DFT results

Within DFT (PBEsol), Pt₂PdNiGe₄ [No. 6] (-4.5% [001] uniaxial strain) is found to have an a-axis lattice constant of 5.681 Å, a lattice parameter b of 3.698 Å, a lattice parameter c of 5.777 Å, a volumetric mass density of 11.57 g/cm³, a mean NN distance of 2.437 Å and a minimum distance from Ge to its nearest neighbors of 2.399 Å.
W₃MoS₂Se₆ [No. 156] (+1.2% [11-20] uniaxial strain) was studied in PBE+D3(BJ), where its a-axis lattice constant equals 3.248 Å, its lattice parameter c equals 25.14 Å, its volumetric mass density equals 8.508 g/cm³, its mean NN distance equals 2.488 Å, its minimum distance from Mo to its nearest neighbors equals 2.516 Å and its distance from Mo to its farthest first-shell neighbor equals 2.526 Å.
ZrNbRu2Si2 [Pm] was studied in DFT (PBE), where its a-axis lattice constant equals 6.605 Å, its lattice parameter b equals 3.738 Å, its lattice parameter c equals 11.26 Å, its volumetric mass density equals 7.929 g/cm³, its mean NN distance equals 2.549 Å and its β (conventional cell) equals 90.42 deg.
Within DFT (PBE), TbCo6Al6 [Immm] is found to have an a-axis lattice constant of 4.976 Å, a lattice parameter b of 8.317 Å and a lattice parameter c of 8.551 Å.
Within DFT (PBEsol), ScMn2AlAs [I4mm] (spins ferromagnetic) is found to have an a-axis lattice constant of 3.762 Å, a lattice parameter c of 10.78 Å, a volumetric mass density of 5.588 g/cm³ and a mean NN distance of 2.492 Å.
Sn₂Si₃C₄Ge [No. 8] was studied in DFT (r2SCAN), where its a-axis lattice constant equals 5.929 Å, its lattice parameter b equals 3.424 Å, its lattice parameter c equals 14.43 Å, its volumetric mass density equals 5.064 g/cm³, its mean NN distance equals 2.010 Å and its β (conventional cell) equals 97.86 deg.
SrNb₂C₂ [No. 10] (biaxially strained by +1% in the (010) plane) was studied in DFT (r2SCAN), where its a-axis lattice constant equals 5.081 Å, its lattice parameter b equals 3.251 Å, its lattice parameter c equals 5.861 Å, its volumetric mass density equals 5.535 g/cm³, its mean NN distance equals 2.231 Å and its minimum distance from C to its nearest neighbors equals 2.017 Å.
LaBiGa₂O₆ [No. 123] (at 12 GPa) was studied in DFT (PBE), where its a-axis lattice constant equals 3.833 Å, its lattice parameter c equals 7.656 Å, its volumetric mass density equals 8.611 g/cm³, its mean NN distance equals 2.072 Å, its minimum distance from Ga to its nearest neighbors equals 1.906 Å and its distance from Ga to its farthest first-shell neighbor equals 1.922 Å.
Within DFT (PBEsol), HfVSiGe [No. 25] (biaxially strained by +2.4% in the (001) plane) is found to have an a-axis lattice constant of 3.033 Å, a lattice parameter b of 8.521 Å, a lattice parameter c of 4.977 Å, a volumetric mass density of 8.525 g/cm³, a mean NN distance of 2.649 Å and a minimum distance from Hf to its nearest neighbors of 2.863 Å.
Within DFT (PBEsol), K3Re2OBr10 [I4/mmm] (-3% uniaxial strain along [001]) is found to have an a-axis lattice constant of 7.480 Å, a lattice parameter c of 17.15 Å, a volumetric mass density of 4.516 g/cm³, a mean NN distance of 2.563 Å, a minimum distance from O to its nearest neighbors of 1.832 Å and a distance from O to its farthest first-shell neighbor of 1.832 Å.
Within DFT (r2SCAN), Ga₂PSb [No. 115] (P-4m2 configuration, 33% heteroatomic pairs) is found to have an a-axis lattice constant of 4.097 Å, a lattice parameter c of 23.15 Å, a volumetric mass density of 4.995 g/cm³ and a mean NN distance of 2.488 Å.
SrFe2ZrO6 [Imm2] was studied in DFT (PBEsol), where its a-axis lattice constant equals 5.423 Å, its lattice parameter b equals 7.486 Å, its lattice parameter c equals 5.296 Å, its volumetric mass density equals 5.971 g/cm³, its mean NN distance equals 1.984 Å and its minimum distance from Fe to its nearest neighbors equals 1.865 Å.
Within r²SCAN+D3(BJ), NbWMo2S8 [Pmm2] (-1% biaxial strain in the (010) plane) is found to have an a-axis lattice constant of 3.179 Å, a lattice parameter b of 12.24 Å, a lattice parameter c of 5.514 Å, a volumetric mass density of 5.612 g/cm³, a mean NN distance of 2.403 Å and a minimum distance from S to its nearest neighbors of 2.394 Å.
Within rev-vdW-DF2, ZnSnO2 [P4mm] (at 4 GPa) is found to have an a-axis lattice constant of 3.849 Å, a lattice parameter c of 4.061 Å, a volumetric mass density of 5.965 g/cm³, a mean NN distance of 2.062 Å, a minimum distance from Sn to its nearest neighbors of 2.223 Å and a distance from Sn to its farthest first-shell neighbor of 2.223 Å.
Er₂Fe₃Ge₅ [No. 72] was studied in DFT (PBE), where its a-axis lattice constant equals 9.528 Å, its lattice parameter b equals 12.08 Å and its lattice parameter c equals 5.582 Å.
A two-dimensional structure of hafnium ditelluride was studied in DFT (PBE), where its a-axis lattice constant equals 3.984 Å, its mean NN distance equals 2.901 Å, its z_max − z_min of the atomic positions equals 3.535 Å, its minimum distance from Hf to its nearest neighbors equals 2.901 Å and its distance from Hf to its farthest first-shell neighbor equals 2.901 Å.
Ru₂PtNi [No. 47] was studied in DFT (r2SCAN), where its a-axis lattice constant equals 2.666 Å, its lattice parameter b equals 3.791 Å, its lattice parameter c equals 5.278 Å, its volumetric mass density equals 14.19 g/cm³ and its mean NN distance equals 2.528 Å.
Within DFT (PBE), MgTm₄Co [No. 216] is found to have an a-axis lattice constant of 13.37 Å.
In experiments on CuInO2 (R-3m), a = 3.292, c = 17.388 Å (diffraction). Within DFT (PBE), delafossite copper indium oxide is found to have an a-axis lattice constant of 3.346 Å, a lattice parameter c of 17.48 Å, a volumetric mass density of 6.183 g/cm³, a mean NN distance of 1.938 Å, a minimum distance from In to its nearest neighbors of 2.206 Å and a distance from In to its farthest first-shell neighbor of 2.206 Å.
Within DFT (PBEsol), Fe₂Co [No. 155] is found to have an a-axis lattice constant of 4.198 Å, a lattice parameter c of 11.56 Å, a volumetric mass density of 9.636 g/cm³, a mean NN distance of 2.381 Å, a minimum distance from Fe to its nearest neighbors of 2.380 Å and a distance from Fe to its farthest first-shell neighbor of 2.426 Å.
Experimentally, unstrained Li6TeO6 (R-3) has a = 7.92, c = 6.964 Å (diffraction). Within DFT (PBE), lithium orthotellurate [No. 148] (biaxially strained by +2.4% in the (0001) plane) is found to have an a-axis lattice constant of 5.932 Å, a lattice parameter c of 13.39 Å, a volumetric mass density of 3.239 g/cm³, a mean NN distance of 1.967 Å, a minimum distance from Li to its nearest neighbors of 1.972 Å and a distance from Li to its farthest first-shell neighbor of 2.183 Å.
In the lab, LaAu (Cmcm) shows a = 3.95, b = 11.2, c = 4.78 Å (on the paper's own axes). Within DFT (r2SCAN), LaAu [No. 63] (biaxially strained by +0.5% in the (001) plane) is found to have an a-axis lattice constant of 4.007 Å, a lattice parameter b of 11.60 Å, a lattice parameter c of 4.791 Å, a volumetric mass density of 10.02 g/cm³, a mean NN distance of 3.153 Å and a minimum distance from La to its nearest neighbors of 3.171 Å.
La₄ZrSi₂O₁₂ [No. 148] was studied in DFT (r2SCAN), where its a-axis lattice constant equals 5.419 Å, its lattice parameter c equals 26.50 Å, its volumetric mass density equals 6.616 g/cm³, its mean NN distance equals 1.961 Å, its minimum distance from Si to its nearest neighbors equals 1.755 Å and its distance from Si to its farthest first-shell neighbor equals 1.870 Å.
TiMoSe₄ [No. 187] was studied in PBE+D3(BJ), where its a-axis lattice constant equals 3.355 Å, its lattice parameter c equals 12.50 Å, its volumetric mass density equals 6.263 g/cm³, its mean NN distance equals 2.539 Å, its minimum distance from Mo to its nearest neighbors equals 2.541 Å and its distance from Mo to its farthest first-shell neighbor equals 2.541 Å.
Within DFT (r2SCAN), CoCuAl [No. 216] is found to have an a-axis lattice constant of 5.541 Å, a volumetric mass density of 5.836 g/cm³ and a mean NN distance of 2.399 Å.
Within DFT (PBEsol), TiIr₃O₈ [No. 65] (-1% [001] uniaxial strain) is found to have an a-axis lattice constant of 6.413 Å, a lattice parameter b of 6.445 Å, a lattice parameter c of 6.147 Å, a volumetric mass density of 9.837 g/cm³, a mean NN distance of 1.957 Å and a minimum distance from Ti to its nearest neighbors of 1.952 Å.
Within DFT (PBE), Rh2Cu [I4/mcm] is found to have an a-axis lattice constant of 6.030 Å, a lattice parameter c of 4.582 Å, a volumetric mass density of 10.74 g/cm³, a mean NN distance of 2.451 Å, a minimum distance from Cu to its nearest neighbors of 2.291 Å and a distance from Cu to its farthest first-shell neighbor of 2.571 Å.
When WO3 (P6/mmm) is measured, a = 7.298, c = 3.899 Å (powder, diffraction). When WO3 (monoclinic, P21/c) is measured, the density is 7.2 g/cm³. h-tungsten trioxide [No. 191] was studied in DFT (PBE), where its a-axis lattice constant equals 7.456 Å, its lattice parameter c equals 3.834 Å, its volumetric mass density equals 6.257 g/cm³, its mean NN distance equals 1.919 Å and its shortest interatomic distance involving W equals 1.917 Å.
Within DFT (PBE), Ba2MgNi4Ge4 [Cmcm] is found to have an a-axis lattice constant of 10.77 Å, a lattice parameter b of 6.979 Å and a lattice parameter c of 11.26 Å.
Ni₄AuCuSn₂ [No. 166] was studied in DFT (PBE), where its a-axis lattice constant equals 4.302 Å, its lattice parameter c equals 21.28 Å, its volumetric mass density equals 10.70 g/cm³, its mean NN distance equals 2.577 Å, its minimum distance from Au to its nearest neighbors equals 2.677 Å and its distance from Au to its farthest first-shell neighbor equals 3.069 Å.
Within DFT (PBEsol), FeCo₄ [No. 12] (+2% [100] uniaxial strain) is found to have an a-axis lattice constant of 8.305 Å, a lattice parameter b of 2.463 Å, a lattice parameter c of 6.042 Å, a volumetric mass density of 9.080 g/cm³, a mean NN distance of 2.430 Å and a minimum distance from Fe to its nearest neighbors of 2.463 Å.
CdMnSe₂ [No. 8] (biaxially strained by -0.8% in the (010) plane) was studied in DFT (PBEsol), where its a-axis lattice constant equals 7.116 Å, its lattice parameter b equals 4.252 Å, its lattice parameter c equals 6.786 Å, its volumetric mass density equals 5.262 g/cm³, its mean NN distance equals 2.513 Å and its minimum distance from Se to its nearest neighbors equals 2.480 Å.